Calculated properties

ZnTiSb2O6 (P-1) by r2SCAN+rVV10 -> average volume per atom 13.5 A^3/atom
SrV3NSe4 (Cmc21) by r2SCAN -> average volume per atom 20.2 A^3/atom
CrGaNiO₄ (Imma, #74) by r2SCAN+U -> average volume per atom 10.1 A^3/atom
FeMoC (Pna2₁, #33) by r2SCAN -> average volume per atom 11.3 A^3/atom
Al₃IrMo (P-3m1, #164) by r2SCAN -> average volume per atom 16.9 A^3/atom
CoFeSi₂ (P2₁, #4) by r2SCAN -> average volume per atom 10.7 A^3/atom
BaCu4N2 (P-1) by r2SCAN -> average volume per atom 15.0 A^3/atom
B₅C₂N₅ (P3m1, #156) by r2SCAN -> average volume per atom 5.9 A^3/atom
Cu₂LaSb₂ (P4/nmm, #129), NSP calculation by r2SCAN+rVV10 -> average volume per atom 21.6 A^3/atom
MnS (I4/m, #87) by HSE06 -> average volume per atom 26.1 A^3/atom; vs experimental value: MnS (F-43m): volume = 21.95 Å³/atom (diffraction)
NiLaB (I4₁/acd, #142) by r2SCAN -> average volume per atom 16.9 A^3/atom
Mo₃GaO₆ (C2/m, #12) by r2SCAN -> average volume per atom 13.9 A^3/atom
CuMgV2O6 (P1) by r2SCAN+U -> average volume per atom 10.0 A^3/atom
MoAu₂Pd₂Te₅ (P-1, #2) by r2SCAN+rVV10 -> average volume per atom 23.5 A^3/atom
ZrHfNi₂S₆ (C2/m, #12), NSP calculation by r2SCAN+rVV10 -> average volume per atom 20.3 A^3/atom
AuF₄ (Fdd2, #43) by HSE06+D3 -> average volume per atom 13.8 A^3/atom
CdAg₂GeS₄ (Pmn2₁, #31) by r2SCAN -> average volume per atom 23.0 A^3/atom
GaSnTaO6 (P312) by r2SCAN+rVV10 -> average volume per atom 10.8 A^3/atom
TiNiSiO₅ (C2/m, #12) by r2SCAN+U -> average volume per atom 10.9 A^3/atom
La2MgCo4 (Cmmm) by r2SCAN -> average volume per atom 20.4 A^3/atom
LiHo3S4 (Pm-3m) by r2SCAN -> average volume per atom 20.1 A^3/atom
Ag2Bi4Se7 (P-3m1) by r2SCAN+D4 -> average volume per atom 28.1 A^3/atom
PdTe₂ (P-3m1, #164) by PBEsol -> average volume per atom 23.9 A^3/atom; vs experimental value: volume = 23.90 Å³/atom (113 K, diffraction)
TiZrAu₂O₅ (P-1, #2) by r2SCAN+U -> average volume per atom 13.9 A^3/atom